Calculations on AgPtCu2 [P2/m, monoclinic] ((3+3) SL) with DFT-PBEsol yield a formation energy per atom of 0.00 eV atom⁻¹.
With DFT-PBEsol, we obtain for Nb2CrIr [P4/mmm, tetragonal] a V/N of 15.1 Å³ per atom.
Calculations on silver tetrafluoroaurate [Pmmn, orthorhombic] ((2+2) SL) with DFT (LDA) yield a V/N of 13.7 Å³ per atom. As measured, AgAuF4 (I4/mcm) has a volume of 15.12 Å³/atom (diffraction).
With DFT-HSE06, we obtain for Cs5KSbAs [P3m1, trigonal] ((2+2) SL) a calculated Eg of 0.39 eV.
Calculations on Hf3Nb3Sn2 [R32, rhombohedral] ((1+1) SL) with PET-OMat-S (machine-learned potential) yield a shear modulus (VRH average) of 34.02 GPa, a modulus of elasticity (Hill average) of 93.49 GPa, a highest Gamma-point phonon wavenumber of the calculated cell of 217.6 cm⁻¹, a νH of 0.374, a longitudinal sound speed in the polycrystalline material of 3.966 km/s and a transverse sound velocity vt of the polycrystalline aggregate of 1.780 km/s.
Calculations on TaNbGa [I4mm, tetragonal] with DFT-r2SCAN yield a formation energy per atom of -0.20 eV atom⁻¹.
Calculations on AgScS2 [I-42d, tetragonal] with DFT-HSE06 yield an average electron effective mass of 0.85 m₀.
Calculations on Hf2ZrTiN2 [P2/m, monoclinic] ((2+2) SL) with SG4 (remark: doubtful: it includes the strain energy of another functional's geometry) yield a formation energy per atom of -1.30 eV atom⁻¹.
Calculations on Ti6AlSn [P-6m2, hexagonal] ((1+1) SL) with BEEF-vdW yield a N(E) within ~0.4 eV of EF of 1.155 states/eV per atom.
Calculations on MgAl2Se2S2 [P-4, tetragonal] ((2+2) SL) with v2-sregTM yield an average electron effective mass of 0.51 m₀.
Calculations on LaCuZn2Si [Imm2, orthorhombic] with SOGGA yield a formation energy per atom of -0.46 eV atom⁻¹.
With DFT (LDA), we obtain for TaCoMo [Imma, orthorhombic] ((1+1) SL) a N(E) within ~0.4 eV of EF of 1.177 states/eV per atom.
With DFT-PBEsol, we obtain for Sc6In2CN [P4/mmm, tetragonal] ((2+2) SL) a N(E) within ~0.4 eV of EF of 0.365 states/eV per atom.
With DFT-HSE06, we obtain for hexagonal zinc sulphide a cell length a of 3.834 Å, a c of 6.279 Å, a crystal density of 4.049 g/cm3, a mean distance to the closest neighbouring atom of 2.349 Å and a mean bond length at the Zn site for 4-fold coordination of 2.350 Å. Experimentally, it has a = 3.82, c = 6.26 Å (wurtzite 2H, synthetic) and a density of 4.09 g/cm³ (wurtzite 2H, X-ray density).
With DFT-r2SCAN, we obtain for LaCN2Br [P21/m, monoclinic] a V/N of 17.0 Å³ per atom.
Calculations on Ta3FeNi [Cmmm, orthorhombic] ((1+1) SL) with EAM (force field) yield a bulk modulus K of 137 GPa.
Calculations on HfZrNi2Au2Si4 [P-4m2, tetragonal] ((1+1) SL) with rSCAN (remark: doubtful: it includes the strain energy of another functional's geometry) yield a formation energy per atom of -0.47 eV atom⁻¹.
With EAM (force field), we obtain for FeCo4Pt [Amm2, orthorhombic] a bulk modulus K of 176 GPa.
Calculations on dysprosium trihydride [P63/mmc, hexagonal] with DFT-r2SCAN yield a V/N of 9.5 Å³ per atom.
Calculations on La2ZrTiSi2 [P-4m2, tetragonal] with DFT-r2SCAN yield a V/N of 23.9 Å³ per atom.
With AK13, we obtain for Rb2AgAuC4 [P-4m2, tetragonal] ((2+2) SL) a calculated Eg of 3.39 eV.
With r²SCAN+SOC, we obtain for hexagonal gadolinia a maximum local spin moment of 6.730 μ_B and a maximum absolute local orbital moment of 0.004 μ_B.
Calculations on ZrScCu4Ag6 [Pmm2, orthorhombic] ((1+1) SL) with DFT-r2SCAN yield a crystal density of 8.868 g/cm3, a mean distance to the closest neighbouring atom of 2.669 Å, a cell length a of 5.046 Å, a unit-cell parameter b of 5.362 Å, a c of 7.181 Å and a mean bond length at the Sc site for 16-fold coordination of 3.066 Å.
Calculations on TiPdSi [Pnma, orthorhombic] with LAK (remark: doubtful: it includes the strain energy of another functional's geometry) yield a formation energy per atom of -0.73 eV atom⁻¹.